Zn3In2Se6 (space group R3) was studied in HSE, where its calculated band gap E_g equals 1.85 eV.

CoAgTe4 (space group No. 10) (pressure: 0.5 GPa) was studied in r²SCAN, where its minimum optical phonon frequency ω_min at the Γ point (imaginary modes negative) equals 59.72 cm^-1.

Within GGA-PBEsol, Ta2CrMn2Fe (space group No. 12) is found to have an average DOS within approximately ±0.2 eV of the Fermi level of 1.303 states/eV per atom, a spin polarization P close to the Fermi level of -11.81 %, an isotropic shear modulus μ (Hill approximation) of 93.24 GPa, an isotropic Young's modulus in the Voigt–Reuss–Hill (VRH) scheme of 248.9 GPa, a maximum atom-resolved spin moment of 1.139 Bohr magnetons and a ν_VRH of 0.335.

Within BEEF-vdW, SnMo3Se2Te6 (space group No. 156) is found to have a formation energy of -0.20 eV atom⁻¹.

LuInW2O8 (space group No. 164) was studied in HSE, where its mean atomic volume equals 19.8 A^3/atom.

LuIn2Ga2N5 (space group Imm2) was studied in HSE, where its mean atomic volume equals 14.0 A^3/atom.

Measurements on Mn3GaC (Pm-3m) find a saturation moment per atom of 0.852 μB (cubic perovskite, ferromagnetic cubic phase). Mn3GaC (space group Pm-3m) was studied in HISS, where its net spin moment equals 2.41 μB/atom.

Within SevenNet-l3i5 (machine-learned potential), SrCaPtAl (space group No. 160) (remark: without LO-TO splitting) is found to have an ω_max(Γ) of 295 cm^-1.

Zr3Te4 (space group No. 166) was studied in DFT-LDA, where its calculated band gap E_g equals 0.00 eV.

ZnHfSb (space group No. 129) was studied in vdW-DF3-opt2, where its mean atomic volume equals 20.8 A^3/atom.

Pb2Zn2SSe3 (space group R3m) (on the lattice of Hg2Zn2SSe3) was studied in GGA-PBEsol (remark: without LO-TO splitting), where its ω_max(Γ) equals 266 cm^-1.

Within PBEsol+D3(BJ), KAlSnO4 (space group No. 82) is found to have a CBM effective mass of 0.49 m₀.

Within DFT-LDA, LaIrAl6 (space group No. 123) is found to have an average DOS within approximately ±0.2 eV of the Fermi level of 0.355 states/eV per atom.

SnPtS2Te2 (space group No. 10) (uniaxial strain ε = -1.2% along [100]) was studied in HSE06+D3(BJ) (remark: doubtful: the gap is so narrow that the bands may be crossed or inverted), where its calculated band gap E_g equals 0.10 eV.

Within r²SCAN, V10InGa (space group No. 12) (-1% (100) biaxial strain) is found to have a minimum optical phonon frequency ω_min at the Γ point (imaginary modes negative) of 87.20 cm^-1.

Within SG4, silver aluminium sulfide (AgAlS2) (space group No. 115) is found to have a formation energy of -0.65 eV atom⁻¹.

Within r²SCAN, TlInO2 (space group No. 166) is found to have a formation energy of -1.37 eV atom⁻¹.

In the lab, C2H6Zn (P21/c) shows b = 7.497 Å (single crystal, 150 K, single-crystal X-ray diffraction, on the paper's own axes). Within HSE06+D3, C2H6Zn (space group No. 14) (pressure: 2 GPa) (remark: doubtful: two programs disagree under rVV10) is found to have a b lattice parameter of 6.599 Å.

MgCu2Ga (space group P4/mmm) was studied in DFT-LDA, where its average DOS within approximately ±0.2 eV of the Fermi level equals 0.249 states/eV per atom and its ⟨v_F⟩ equals 11.04 10⁵ m/s.

Within PET-OMAD-S (machine-learned potential), Lu2Pd2Si (space group No. 71) is found to have an isotropic shear modulus μ (Hill approximation) of 35.58 GPa, an isotropic Young's modulus in the Voigt–Reuss–Hill (VRH) scheme of 96.61 GPa, a ν_VRH of 0.357, a polycrystalline longitudinal elastic wave velocity v_l of 3.921 km s⁻¹, a speed of sound (shear waves, polycrystal) of 1.846 km s⁻¹ and a Debye temperature Θ_D from the average sound velocity of 232.7 K.

SrCd3Ga (space group No. 107) was studied in r²SCAN, where its mean atomic volume equals 25.1 A^3/atom.

In the lab, HfO2 (tetragonal, P42/nmc) at ambient pressure shows a density of 10.1 g/cm³. hafnia (HfO2) (space group No. 29) (pressure: 5 GPa) was studied in r²SCAN, where its lattice parameter along the a axis equals 5.187 Å, its b lattice parameter equals 4.978 Å, its cell length c equals 5.000 Å, its ρ_calc equals 10.83 g/cm3, its mean nearest-neighbor separation equals 2.044 Å and its d_min(Hf–first shell) equals 2.016 Å.

LiRuP2O6 (space group No. 146) was studied in SevenNet-l3i5 (machine-learned potential) (remark: doubtful: it relaxed to a cell whose proportions differ from the given one's by over 8%; without LO-TO splitting), where its ω_max(Γ) equals 1171 cm^-1.

Measurements on Zn0.75Mg0.25S (alloy, P63mc) find a band gap of 3.95 eV (film, 300 K, optical transmission). Within vdW-DF3-opt2, MgZn3S4 (space group No. 160) is found to have a calculated min. direct gap of 2.096 eV.

Ru3Al5 (space group No. 35) was studied in r²SCAN, where its mean atomic volume equals 13.9 A^3/atom.

Within HSE, Sr6Ag3Al2Sn (space group No. 5) (remark: doubtful: it relaxed to a cell whose proportions differ from the given one's by over 8%) is found to have a speed of sound (shear waves, polycrystal) of 1.726 km s⁻¹ and a Debye temperature Θ_D from the average sound velocity of 177.8 K.

Within HSE, B19 MoRh (shear strain of +4.5% between the [100] and [001] directions) is found to have an average DOS within approximately ±0.2 eV of the Fermi level of 0.560 states/eV per atom, a ⟨v_F⟩ of 6.329 10⁵ m/s, a ΔE vs. the undeformed cell of 3.679 meV per atom and a shear stress of 4.489 GPa.

Within PET-OMat-S (machine-learned potential), VWAuPt (space group No. 47) (keeping the VWRhPt lattice) (remark: without LO-TO splitting) is found to have an ω_max(Γ) of 228 cm^-1.

Within GGA-PBEsol, AgCu2Al (space group No. 25) is found to have a ν_VRH of 0.381, a polycrystalline longitudinal elastic wave velocity v_l of 4.740 km s⁻¹, a speed of sound (shear waves, polycrystal) of 2.078 km s⁻¹ and a Debye temperature Θ_D from the average sound velocity of 293.6 K.

Ba2MgCd3Ge4 (space group No. 21) (-0.5% (001) biaxial strain) was studied in GGA-PBEsol (remark: without LO-TO splitting), where its ω_max(Γ) equals 241 cm^-1.

Within PET-OMat-S (machine-learned potential), FeAu3 (space group No. 59) is found to have a B_0 of 137 GPa.

Within r²SCAN, Sr5ZnO6 (space group No. 12) is found to have a CBM effective mass of 0.37 m₀.